First-principles data

cotunnite-type CaH2 [Pnma] by rVV10 -> cell parameter a 5.877 Å, unit-cell parameter b 3.548 Å, cell length c 6.756 Å; vs measured: a = 5.995, b = 3.598, c = 6.806 Å (293 K, diffraction, on the paper's own axes)
BaCuB2O5 [C2] by r2SCAN+D4 -> m_spin(Cu) 0.67 μB
CoCO3 [R-3c] by r2SCAN -> m_spin(Co) 2.58 μB
KFeO2 [Pbca] by HSE06+D3 (remark: in its own antiferromagnetic order) -> net spin moment 0.00 μB per atom